First-principles data

triclinic Ni3AsO6 [P1, No. 1] by r²SCAN+U => magnetic moment 0.00 μB per atom
cubic radium bromide [Fm-3m, No. 225] by r²SCAN+rVV10 => volume 40.2 Å³ per atom
hexagonal Sc3Ni3SiAs2 [P-62m, No. 189] by r2SCAN => formation energy -1.03 eV per atom
LiNi2FeO4 [Imma] by r²SCAN+U (remark: the magnetic order is undecided) => largest atomic moment 3.93 μB, magnetisation 0.81 T, lead of parallel spins over the best other order -98 meV per magnetic atom
tetragonal Y2CoIn8 [P4/mmm, No. 123] by r2SCAN => density 7.61 g/cm³, energy above competing phases -1 meV/atom, cohesive energy 3.31 eV/atom, states at Fermi level 0.39 per eV per atom
cubic Li3Rh2Si2 [I-43m, No. 217] by r2SCAN => formation energy -0.72 eV per atom
chalcopyrite cadmium germanium phosphide by HSE06 => calculated band gap 1.67 eV; vs experiment: band gap 1.72 eV (chalcopyrite)
BiSeI [Pnma] by an optimally tuned hybrid (PBE-based) => tuned share of exact exchange at short range 32.7 %, spread of the Wannier function that it's tuned on 3.18 Å²
rhombohedral Zn6Sb5 [R-3c, No. 167] by r²SCAN+rVV10 => volume 23.4 Å³ per atom; vs experiment: volume 24.37 Å³/atom (diffraction)
trigonal rhodium(III) oxide [P3m1, No. 156] by DD-r²SCANH with spin-orbit coupling => excess of the least direct gap over the band gap by DD-r2SCANH 0.00 eV
vacancy-ordered double perovskite Tl2ZrCl6 [Fm-3m] by HSEsol => calculated band gap 4.57 eV
orthorhombic yttrium(III) sulfide [Fddd, No. 70] by r²SCAN+rVV10 => magnetic moment 0.00 μB per atom
monoclinic P3N5H4Br6 [Cm, No. 8] by r²SCAN+D4 => formation energy -0.37 eV per atom
rhombohedral CdPdF6 [R-3, No. 148] by r2SCAN => volume 13.5 Å³ per atom; vs experiment: volume 13.40 Å³/atom (diffraction)
trigonal Rb3Sn2HO3 [P-3m1, No. 164] by vdW-DF3-opt2 => volume 25.6 Å³ per atom
orthorhombic AlNbBr8 [Cmcm, No. 63] by r²SCAN+D4 => lattice energy 106.0 kJ/mol
hexagonal LaCo4Ni [P-6m2, No. 187] by r2SCAN => formation energy 0.02 eV per atom
hexagonal LaNi3Cu2 [P6/mmm, No. 191] by r2SCAN => volume 14.4 Å³ per atom
CuCr2Se3Cl [Ima2] by r2SCAN => formation energy -0.84 eV per atom
Th3Ir2AuGa3 [P-62m] by r2SCAN => magnetic moment 0.00 μB per atom
rhombohedral SrHgO2 [R-3m, No. 166] by r²SCAN+U => density 6.58 g/cm³, energy above competing phases -161 meV/atom
monoclinic Li2Lu4O7 [C2/c, No. 15] by r2SCAN => magnetic moment 0.00 μB per atom
BaNi(CO3)2 [P-31c] by r2SCAN => density 4.28 g/cm³, energy above competing phases 37 meV/atom, cohesive energy 5.79 eV/atom
rhombohedral Mn6As2Se3 [R3m, No. 160] by r²SCAN+rVV10 => formation energy -0.66 eV per atom
Cs2TcI6 [P-3m1] by r²SCAN+rVV10 => density 5.05 g/cm³, energy above competing phases 37 meV/atom, cohesive energy 2.84 eV/atom
rhombohedral indium(I) chloride [R3, No. 146] by DD-RSH-CAM with spin-orbit coupling => calculated band gap 2.10 eV
hexagonal Fe3GeTe [P-6m2, No. 187] by r2SCAN => formation energy 0.06 eV per atom
tetragonal PdPtSi [I-4m2, No. 119] by r2SCAN => density 11.89 g/cm³, energy above competing phases 30 meV/atom, cohesive energy 5.53 eV/atom, states at Fermi level 0.31 per eV per atom
orthorhombic Ca2ZrO4 [Cmc21, No. 36] by HSE06 => calculated least direct gap 4.75 eV
tetragonal iron germanium sulfide [I-42m, No. 121] by r2SCAN => volume 20.8 Å³ per atom
Na2Ba2(CO3)3 [Amm2] by r2SCAN => density 3.39 g/cm³, energy above competing phases 31 meV/atom, cohesive energy 5.62 eV/atom
orthorhombic La2Mg2S5 [Cmc21, No. 36] by PBE => magnetic moment 0.00 μB per atom